DFT results

## Cs<sub>2</sub>Ag<sub>2</sub>TiS<sub>4</sub> [P4<sub>2</sub>/mcm, tetragonal]
vdW-DF2 results
atomic volume: 30.7 Å³/atom
measured: volume 27.35 Å³/atom (153 K, diffraction)

## SrMgSnSe<sub>4</sub> [Fdd2, orthorhombic]
BLYP results
computed lowest direct bandgap: 1.68 eV

## Nb2AlC MAX phase [P63/mmc]
PET-MAD, harmonic, on a structure that the potential relaxed and DFT didn't results
remark: without LO-TO splitting
top zone-centre optical mode: 617 1/cm

## Cu4O3 [I41/amd]
MS2 results
unit-cell edge length a: 5.803 angstrom
unit-cell parameter c: 9.836 angstrom
measured: a = 5.837, c = 9.932 Å